Task: estimate the PBEsol result for a (100)-oriented tetragonal SmTiGe surface [I4/mmm, tetragonal] (4.0 Å slab).
Answer: vacuum work function 3.01 eV

Task: estimate the HSE06 result for a (001)-oriented orthorhombic Ca2Ni surface [Cmcm, orthorhombic] (6.0 Å slab).
Answer: vacuum work function 2.41 eV

Task: estimate the r²SCAN+rVV10 result for a (100)-oriented tetragonal HfRuPdGa surface [I-4m2, tetragonal] (6.3 Å slab).
Answer: vacuum work function 4.32 eV

Task: estimate the HSE06 result for a (100)-oriented tetragonal LaNi2SnP surface [P4/nmm, tetragonal] (6.4 Å slab).
Answer: vacuum work function 3.44 eV

Task: estimate the LDA result for a two-dimensional crystal of monoclinic VSnS2Se2 [P2/m, monoclinic] (number of layers: 1) (remark: doubtful).
Answer: vacuum work function 5.84 eV

Q: What does AM05 give for a (100)-oriented tetragonal NiCu2Al surface [I4/mmm, tetragonal] (7.0 Å slab)?
A: The vacuum work function is 4.24 eV.

Q: What does BLYP give for a (100)-oriented tetragonal LaIr2Ga2 surface [P4/nmm, tetragonal] (4.3 Å slab)?
A: The vacuum work function is 3.13 eV.

Q: What does PBEsol give for a (110)-oriented tetragonal Hf5CuZn4 surface [P4/mmm, tetragonal] (9.2 Å slab)?
A: The vacuum work function is 4.33 eV.

Task: estimate the HSE06 result for a (11-20)-oriented hexagonal Hf4C2AsTe surface [P-6m2, hexagonal] (8.6 Å slab).
Answer: vacuum work function 3.92 eV

Q: What does HISS give for a (10-10)-oriented hexagonal Ba2Ag3In6 surface [P-62m, hexagonal] (22.3 Å slab)?
A: The vacuum work function is 3.06 eV.

Task: estimate the PBEsol result for a (110)-oriented cubic RuPtZnAl surface [F-43m, cubic] (8.5 Å slab).
Answer: vacuum work function 4.89 eV

Task: estimate the PBEsol result for a film, in (10-10) orientation, of Y3NiIn5 (~13 Å thick, indexed on the ordered crystal's axes, outermost In replaced by Tl).
Answer: vacuum work function 3.64 eV

Q: What does HSE12 give for a (010)-oriented orthorhombic YIr2B2 surface [Fddd, orthorhombic] (4.6 Å slab)?
A: The vacuum work function is 4.57 eV.

Q: What does PBEsol give for a (100) film of Ru4Ir4Co (about 8 Å thick (on the ordered crystal's own axes), with Cu for the outermost Ir)?
A: The vacuum work function is 4.57 eV.

Task: estimate the PBEsol result for the (100) surface of AgZnGa [I4mm] (12.1 Å film).
Answer: vacuum work function 4.16 eV

Q: What does r²SCAN+SOC give for a (11-20)-oriented hexagonal Ti4AuGaC2 surface [P-6m2, hexagonal] (7.6 Å slab)?
A: The vacuum work function is 3.44 eV.

Task: estimate the HISS result for a (100)-oriented monoclinic Pd3Cu7 surface [C2/m, monoclinic] (12.9 Å slab).
Answer: vacuum work function 4.36 eV

Q: What does HISS give for a (010)-oriented triclinic Ag5In2Sn2 surface [P-1, triclinic] (5.1 Å slab)?
A: The vacuum work function is 4.17 eV.

Task: estimate the optB88-vdW result for a (11-20)-oriented hexagonal BaPt2In surface [P6_3/mmc, hexagonal] (11.6 Å slab).
Answer: vacuum work function 2.96 eV

Task: estimate the HSE06 result for the (0001) surface of Co [P6/mmm] (5.6 Å film) (remark: doubtful: the cells may be in different spin or electronic states, so their differences needn't come from the stated change).
Answer: vacuum work function 4.00 eV
Experimentally, Co (hcp, P63/mmc) has a work function of 5.1 eV ((0001) face, 300 K, photoemission).

Q: What does HSE06 give for a (10-10)-oriented hexagonal Sc3NiAl3Si2 surface [P-62m, hexagonal] (5.7 Å slab)?
A: The vacuum work function is 3.74 eV.

Task: estimate the HSE06 result for a (10-10)-oriented hexagonal HfMoSi surface [P-62m, hexagonal] (12.1 Å slab).
Answer: vacuum work function 4.12 eV

Q: What does r²SCAN+rVV10 give for the (10-10) surface of Nb2Co3Sn [P63/mmc] (4.3 Å film)?
A: The vacuum work function is 4.22 eV.

Q: What does PBEsol give for the (11-20) surface of NiSnBi [R-3m] (8.5 Å film)?
A: The vacuum work function is 4.38 eV.

Q: What does PBEsol give for a (110)-oriented tetragonal ScZr5Zn4 surface [P4/mmm, tetragonal] (6.9 Å slab)?
A: The vacuum work function is 3.92 eV.

Q: What does PBEsol give for a (110)-oriented orthorhombic YPt2Ge surface [Pnma, orthorhombic] (7.6 Å slab)?
A: The vacuum work function is 4.27 eV.

Q: What does r2SCAN give for a (110)-oriented orthorhombic Au2CuSn3 surface [Cmcm, orthorhombic] (8.3 Å slab)?
A: The vacuum work function is 4.47 eV.

Q: What does HSE06 give for an iodine substitutional on sulfur (site 1 of 5) in a sheet of TiMo2S5Se (1/15 substitution) (remark: doubtful)?
A: The vacuum work function is 5.62 eV.

Task: estimate the HSE06 result for a (010) film of Nb3Ru (about 9 Å thick ({110} on the underlying cubic axes), with Ta for the outermost Nb).
Answer: vacuum work function 4.66 eV

Q: What does HSE06 give for the (311) surface of Mg3Ga [Pm-3m] (11.7 Å film)?
A: The vacuum work function is 3.66 eV.

Task: estimate the r2SCAN result for the (11-20) surface of Y4C2Te [R-3m] (5.5 Å film).
Answer: vacuum work function 3.12 eV

Q: What does LDA give for a (110)-oriented tetragonal Sr4ZnIn3 surface [P4/mmm, tetragonal] (11.1 Å slab)?
A: The vacuum work function is 2.11 eV.